Simulation summary

Within r²SCAN+rVV10, Cl1 F5 O2 Rh1 in P2$_1$/c is found to have a volume of 13 Å³/atom.

Within r²SCAN+rVV10, Bi2 Mn1 Te4 in C2/m is found to have a volume of 32 Å³/atom. Experiment gives Bi2 Mn1 Te4 (R-3m) a volume of 31.69 Å³/atom (diffraction).

Within r²SCAN, Ir1 Si1 Ti1 in P$\bar{6}$2m is found to have a volume of 14 Å³/atom.

Al3 Au1 Y1 in Pnma was studied in r²SCAN, where its volume equals 19 Å³/atom.